Simulation summary

Crystal & Space group & System & Theory & Computed electronic band gap [eV] & expt. \\
\hline
MoWSe$_{3}$Te & C2/m, monoclinic & 2D slab, 1L & PBE+D3(BJ) & 1.3 & - \\
Ga$_{2}$InSe$_{3}$ & Cm, monoclinic & - & HSE06@PBE & 1.3 & - \\
CoTe & P63/mmc & (10-10) surface, 13.3 Å film & DFT-PBEsol & 0.0 & - \\
BAlN$_{2}$ & P3m1, trigonal & (11$\bar{2}$0) face, 5.7 Å slab & PBE+D4 & 2.3 & - \\
AlInP2 & P-4m2 & - & PBE+D3(BJ) & 1.6 & In0.5Al0.5P (zincblende random alloy, F-43m): smallest direct gap = 2.6 eV (film, low-temperature optical absorption) \\
ZrHfSr$_{2}$O$_{6}$ & I4/m, tetragonal & - & HSE06@PBE & 5.8 & - \\
Ga$_{2}$SeS & P3m1, trigonal & 2D slab, 2 monolayers & PBE+D3 & 1.7 & - \\
Ti$_{4}$N$_{4}$Cl$_{3}$Br & Fmm2, orthorhombic & 2D slab, 2 monolayers & PBE0 & 2.1 & - \\
Mo2SSe3 & P2/m & - & vdW-DF-cx & 0.6 & - \\
BiSb3Te6 & Pm & sheet, 2 layers & DFT-HSE06 & 0.7 & bulk BiSb3Te6 (alloy, R-3m): band gap = 0.17 eV (FTIR absorption edge) \\
Heusler MnNi2Ge & Fm-3m & (110) surface, 4.0 Å film & DFT-PBEsol & 0.0 & - \\
CuZnY$_{2}$ & Fm$\bar{3}$m, cubic & - & DFT-PBE & 0.0 & - \\